{"formula": "FeGe2", "sg": "I4/mcm", "xc": "PBEsol", "electronic density of states near the Fermi level (within about 0.4 eV) [states/eV per atom]": 0.562, "spin polarization near EF [%]": -31.57, "maximum spin magnetic moment on a single atom [μ_B]": 1.162, "measured": "ordered moment = 1.2 μB (for Fe)"}
{"formula": "Sc8BiSbTe6", "sg": "Immm", "xc": "PBEsol", "electronic density of states near the Fermi level (within about 0.4 eV) [states/eV per atom]": 0.638, "energy of mixing ΔE_mix (reference states: Sc4SbTe3 and Sc4BiTe3, both in space group Cmmm) [meV/atom]": 0.251}
{"formula": "Sr2RhPt3Si4", "sg": "P-4m2", "case": "neutral Pt_i center, supercell size: 30 atoms", "xc": "AM05", "electronic density of states near the Fermi level (within about 0.4 eV) [states/eV per atom]": 0.457}
{"formula": "HgMoNi2", "sg": "P4/mmm", "xc": "PBEsol", "electronic density of states near the Fermi level (within about 0.4 eV) [states/eV per atom]": 0.751, "GH [GPa]": 68.91, "VRH Young's modulus [GPa]": 184.2, "single-crystal elastic constant C11 [GPa]": 312.5, "single-crystal elastic constant C12 [GPa]": 127.2, "single-crystal elastic constant C13 [GPa]": 150.0}
{"formula": "Sc3SiS2", "sg": "Immm", "case": "neutral S_i center, supercell size: 30 atoms", "xc": "PBEsol", "electronic density of states near the Fermi level (within about 0.4 eV) [states/eV per atom]": 0.358}
{"formula": "Ir2Si", "sg": "Fm-3m", "case": "As substituting for Si, 1 in 8", "xc": "r2SCAN", "electronic density of states near the Fermi level (within about 0.4 eV) [states/eV per atom]": 0.720}
{"formula": "Mn2Pd3Au6", "sg": "C2/m", "xc": "WC", "electronic density of states near the Fermi level (within about 0.4 eV) [states/eV per atom]": 0.380, "spin polarization near EF [%]": -23.33, "maximum spin magnetic moment on a single atom [μ_B]": 4.137}
{"formula": "Ca3Hg2As3P", "sg": "Cm", "xc": "LDA", "electronic density of states near the Fermi level (within about 0.4 eV) [states/eV per atom]": 0.132}
{"formula": "Nb2Ni2GeSi", "sg": "P4mm", "xc": "WC", "electronic density of states near the Fermi level (within about 0.4 eV) [states/eV per atom]": 0.708}
{"formula": "VPdS2", "sg": "P-6m2", "xc": "r2SCAN+rVV10", "electronic density of states near the Fermi level (within about 0.4 eV) [states/eV per atom]": 0.577}
{"formula": "Y2Pt4InGa3", "sg": "P-4m2", "case": "neutral Pt vacancy (site 3 of 3), 30-atom cell", "xc": "r2SCAN", "electronic density of states near the Fermi level (within about 0.4 eV) [states/eV per atom]": 0.458}
{"formula": "CaRuGa2", "sg": "R-3m", "case": "neutral V_Ru center, supercell size: 32 atoms", "xc": "HSE06", "electronic density of states near the Fermi level (within about 0.4 eV) [states/eV per atom]": 0.369}
{"formula": "LaRh6Si4", "sg": "P-6m2", "case": "Ga substituting for Si (8-fold site), 1 in 12", "xc": "PBEsol", "electronic density of states near the Fermi level (within about 0.4 eV) [states/eV per atom]": 0.371}
{"formula": "BaAu2GaSi", "sg": "Cmme", "case": "Pd_Au center (4-fold site), on 1 of 12 sublattice sites", "xc": "PBEsol", "electronic density of states near the Fermi level (within about 0.4 eV) [states/eV per atom]": 0.510}
{"formula": "Mg4Pt2PdIn", "sg": "C2/m", "xc": "r2SCAN", "electronic density of states near the Fermi level (within about 0.4 eV) [states/eV per atom]": 0.275}
{"formula": "V6MoAl", "sg": "Pm-3", "case": "Sn substituting for Al, 1 in 4", "xc": "PBEsol", "electronic density of states near the Fermi level (within about 0.4 eV) [states/eV per atom]": 1.027}
{"formula": "NpRh2Ge2", "sg": "I4/mmm", "xc": "HISS", "electronic density of states near the Fermi level (within about 0.4 eV) [states/eV per atom]": 0.306, "spin polarization near EF [%]": 5.00, "maximum spin magnetic moment on a single atom [μ_B]": 3.860}
{"formula": "Zr2Cu2GeSiSb2", "sg": "P-4m2", "case": "neutral Cu-on-Si antisite, 32-atom cell", "xc": "r2SCAN+D3(BJ)", "electronic density of states near the Fermi level (within about 0.4 eV) [states/eV per atom]": 0.259}
{"formula": "Ca2MgZn4Ge3", "sg": "P-4m2", "case": "In_Mg center, on 1 of 4 sublattice sites", "xc": "r2SCAN", "electronic density of states near the Fermi level (within about 0.4 eV) [states/eV per atom]": 0.189}
{"formula": "Ni3CuAl4", "sg": "Pmmm", "xc": "BEEF-vdW", "electronic density of states near the Fermi level (within about 0.4 eV) [states/eV per atom]": 0.332}
{"formula": "Pd2Au2Cu", "sg": "C2/m", "xc": "TPSS", "remark": "doubtful: the average over energy may be far from the value at the Fermi level itself, and can even change the other way", "electronic density of states near the Fermi level (within about 0.4 eV) [states/eV per atom]": 0.512}
{"formula": "TiSn3S6Te2", "sg": "P3m1", "xc": "OFR2", "remark": "doubtful", "electronic density of states near the Fermi level (within about 0.4 eV) [states/eV per atom]": 0.277}
{"formula": "La2Ir3RhSi4", "sg": "C222", "xc": "rMGGAC", "electronic density of states near the Fermi level (within about 0.4 eV) [states/eV per atom]": 0.359}
{"formula": "AgSbTe2", "sg": "P-3m1", "case": "neutral Te vacancy (next to 6 Sb), 36-atom cell", "xc": "optB88-vdW", "remark": "doubtful: the cells may differ in a second way, such as a distortion that only some of them made, so their differences needn't come from the stated change", "electronic density of states near the Fermi level (within about 0.4 eV) [states/eV per atom]": 0.402}
{"formula": "Ag8Al", "sg": "I4/mmm", "xc": "HSE06", "electronic density of states near the Fermi level (within about 0.4 eV) [states/eV per atom]": 0.240}
{"formula": "V4InC2Sb", "sg": "P-6m2", "xc": "optB88-vdW", "electronic density of states near the Fermi level (within about 0.4 eV) [states/eV per atom]": 0.791}
{"formula": "Zr2CuAs4", "sg": "P-4m2", "case": "neutral Zr-on-Cu antisite, 28-atom cell", "xc": "PBEsol", "electronic density of states near the Fermi level (within about 0.4 eV) [states/eV per atom]": 0.330}
{"formula": "Co4GaSe8", "sg": "I-4m2", "xc": "optPBE-vdW", "electronic density of states near the Fermi level (within about 0.4 eV) [states/eV per atom]": 0.607}
{"formula": "Sc8FeCu2", "sg": "C2/m", "case": "neutral Sc_i center, supercell size: 33 atoms", "xc": "r2SCAN", "electronic density of states near the Fermi level (within about 0.4 eV) [states/eV per atom]": 0.749}
{"formula": "Sr2CuO3", "sg": "Immm", "xc": "SOGGA", "electronic density of states near the Fermi level (within about 0.4 eV) [states/eV per atom]": 0.130}
{"formula": "TiPdGe", "sg": "P31m", "case": "Pt_Ti center, on 1 of 9 sublattice sites", "xc": "HSE06", "electronic density of states near the Fermi level (within about 0.4 eV) [states/eV per atom]": 0.447}
{"formula": "T′-phase lanthanum cuprate", "case": "Br_O center (6-fold site), on 1 of 20 sublattice sites", "xc": "r2SCAN+D3(BJ)-ATM", "electronic density of states near the Fermi level (within about 0.4 eV) [states/eV per atom]": 0.097}